MACE-MPA-0 (machine-learned potential) predicts that rhombohedral Ni$_2$CoRu$_2$Si$_{10}$ (R3m) (under 4 GPa pressure) has a volume of 14 Å³ per atom.
SevenNet-0 (machine-learned potential) gives tetragonal TiZrPb$_2$O$_6$ (P4/mmm) (remark: without LO-TO splitting) a highest zone-center phonon frequency of 713 cm⁻¹.
SCC-DFTB (tight binding) gives 2H-Si (-0.5% [1$\bar{1}$00] uniaxial strain) an energy relative to the unstrained cell of 0.257 meV/atom and a uniaxial stress, positive in tension of -0.808 GPa.
SevenNet-0+D3(BJ) (machine-learned potential) gives Ga4AsSb3 (Amm2) a volume of 27 Å³ per atom.
GGA-PBEsol predicts that Fe2GaP (P21) (+3% biaxial strain in the (001) plane) has a net magnetic moment of 0.5 μB per atom.
GGA-PBE gives CoPtPdNi (P4mm) a density of states within about 0.2 eV of the Fermi level of 1.177 states/eV per atom, a mean Fermi velocity of 3.195 10⁵ m/s, a spin polarisation near the Fermi level of -64.73 %, a largest spin moment on one atom of 1.949 μB, a Drude plasma energy (mean over directions) of 6.133 eV and a Drude plasma energy (in the basal plane) of 6.485 eV.
PET-OMat-S (machine-learned potential) gives orthorhombic Ni$_2$PdCo (Pmm2) a volume of 12 Å³ per atom.
SCAN gives ZnO (P63/mmc) a calculated band gap of 1.0 eV. When ZnO (wurtzite, P63mc) is measured, the band gap is 3.37 eV (bulk).
HSE03 predicts that AlVO4 (P63mc) (on the lattice of AlPO4) has a calculated band gap of 5.2 eV.
r²SCAN gives orthorhombic W$_2$ZrHfP$_4$ (Pmm2) ((010)-plane biaxial strain: -1.5%) (remark: doubtful) a density of states within about 0.2 eV of the Fermi level of 0.116 states/eV per atom.
GGA-PBEsol predicts that beta-HfMo2O8 (C2/c) (+2% biaxial strain in the (001) plane) has a lattice constant a of 11.71 Å, a lattice constant b of 7.926 Å, a lattice constant c of 7.404 Å, a density of 5.774 g/cm³, a mean distance to the nearest neighbour of 1.831 Å and a shortest distance from O to its first shell of neighbours of 1.689 Å. In the lab, HfMo2O8 (C2/c) shows a = 11.414, b = 7.91, c = 7.439 Å (powder X-ray diffraction, on the paper's own axes).
PBE0@PBE predicts that trigonal MoW$_2$S$_6$ (P3m1) ((0001)-plane biaxial strain: +3%) has a calculated band gap of 1.5 eV.
HSE06@PBE predicts that orthorhombic ZrHfS$_4$ (Pmmn) has a calculated band gap of 1.8 eV.
PBE0@PBE gives alpha-Si$_3$N$_4$ (+1.6% axial strain along [0001] at fixed cross-section) a calculated band gap of 7.0 eV. Experiment gives unstrained Si3N4 (P31c) an optical gap of 5.6 eV (powder, diffuse reflectance edge).
PBE+U gives Eu2Mn2RuGe5 (Ibam) a volume of 19 Å³ per atom.
PET-MAD-S 1.6 (machine-learned potential) predicts that NbTaGa6 (C2/m) has a shear modulus (Hill average) of 72.42 GPa and a Young's modulus (Hill average) of 178.9 GPa.